DFT results

rev-vdW-DF2 predicts that trigonal TiRe$_{2}$S$_{4}$Se$_{2}$ in P3m1 has a mean atomic volume of 19.9 Å³/atom. PBEsol predicts that hexagonal CuH in P6$_{3}$mc has a mean atomic volume of 7.8 Å³/atom. In experiments on it, the volume is 8.36 Å³/atom (diffraction). EAM (force field) predicts that Fe2Co3 in P3m1 has a mean atomic volume of 11.3 Å³/atom. PBEsol predicts that Ti2TaNbCo12 in P4/mmm (+0.8% uniaxial strain along [100]) has a mean atomic volume of 11.3 Å³/atom.